Computed values

With DFT-PBEsol, we obtain for BaTeO3 (P21/m) a calculated E_gap of 2.48 eV. In experiments on it, the optical gap is 3.8 eV (from a Tauc plot for direct transitions, at an unstated temperature, by diffuse reflectance, on a powder).

With DFT-PBEsol, we obtain for tetragonal ordered InSb0.5As0.5 (P-4m2) a calculated E_gap of 0.00 eV. In the lab, InSb0.5As0.5 (alloy, zinc blende, F-43m) shows a band gap of 0.11 eV (film, 5 K, magneto-infrared transmission).

With DFT (LDA), we obtain for HfMn3Fe3Si6 (P2) (remark: not the ground state) a calculated E_gap of 0.00 eV.

With DFT (LDA), we obtain for trigonal ordered Mg0.5Cd0.5Te(11-20) (P3m1) (t_film = 9.2 Å) a calculated E_gap of 1.92 eV.

With optB86b-vdW, we obtain for a 2D slab of beta-gallium monosulfide (P63/mmc) (2 layers thick) a calculated E_gap of 2.09 eV. Measurements on GaS (2H hexagonal, P63/mmc) find a band gap of 2.7 eV (few layers, 5 layers, spectroscopic imaging ellipsometry).

Calculations on trigonal Cd2CaP2(11-20) (P-3m1) (t_film = 8.6 Å) with PBEsol+D3(BJ) yield a calculated E_gap of 0.70 eV. Experiment gives bulk Cd2CaP2 (P-3m1) a band gap of 1.58 eV (powder, photoluminescence).

With PBE0@PBE, we obtain for PbCdSSe (R3m) a calculated E_gap of 2.63 eV.

With HSE06@PBE, we obtain for monoclinic Al3Ga2InP6 (Cm) a calculated E_gap of 2.21 eV.

With DFT-PBEsol, we obtain for HfZrGe2O8 (I-4m2) a calculated E_gap of 4.23 eV.

Calculations on a 2D slab of monoclinic ordered Sn0.5Ge0.5Se (P21/m) (layer count 1) with DFT (LDA) yield a calculated E_gap of 0.77 eV.

Calculations on rhombohedral HfLi3Na5O6 (R3) with DFT-HSE06 yield a calculated E_gap of 4.73 eV.

Calculations on the (110) surface of xenotime YPO4 (I41/amd) (4.9 Å film) with DFT-r2SCAN yield a calculated E_gap of 5.09 eV. In experiments on bulk YPO4 (I41/amd), the band gap is 8.1 eV.

Calculations on β-manganese(IV) oxide(100) (t_film = 8.9 Å) with DFT-PBEsol (remark: not the ground state) yield a calculated E_gap of 0.00 eV. When bulk MnO2 (β, P42/mnm) is measured, the band gap is 0.26 eV.

With DFT-PBEsol, we obtain for θ-aluminium oxide (C2/m) a calculated E_gap of 4.21 eV. In the lab, it shows a band gap of 7.4 eV (θ).

With DFT-PBEsol, we obtain for orthorhombic lanthanum orthotantalate (Cmc21) a calculated E_gap of 3.32 eV.

Calculations on alpha-quartz silicon dioxide(0001) (t_film = 7.3 Å) with DFT-HSE06 yield a calculated E_gap of 5.15 eV. In experiments on bulk SiO2 (α-quartz, P3121), the band gap is 8.9 eV.

Calculations on the (001) surface of Co2Al5 (C2/m) (5.9 Å film) with DFT (LDA) yield a calculated E_gap of 0.00 eV.

Calculations on a film, in (10-10) orientation, of tantalum mononitride (ca. 8 Å thick) with revPBE yield a calculated E_gap of 0.00 eV.

With DFT-r2SCAN, we obtain for orthorhombic ordered AlP0.6As0.4(100) (Imm2) (t_film = 5.9 Å) a calculated E_gap of 0.58 eV.

Calculations on a 2D slab of monoclinic ReMoS2Te2 (Cm) (2 layers thick) with PBE+D3(BJ) yield a calculated E_gap of 0.00 eV.

With rev-vdW-DF2, we obtain for a film, in (10-10) orientation, of zinc metal (thickness ≈ 11 Å, Pb substituted for the outermost Zn) a calculated E_gap of 0.00 eV.

Calculations on rhombohedral ZrSrO2(11-20) (R3m) (t_film = 7.3 Å) with WC (remark: doubtful: the gap is so narrow that the bands may be crossed or inverted) yield a calculated E_gap of 0.13 eV.

With HSE06@PBE, we obtain for Ge2SiN4 (Pm) a calculated E_gap of 4.22 eV.

With DFT-PBE, we obtain for a film, in (101) orientation, of FeNi (approximately 10 Å thick, {111} in cubic notation, with ruthenium replacing the outermost iron) a calculated E_gap of 0.00 eV.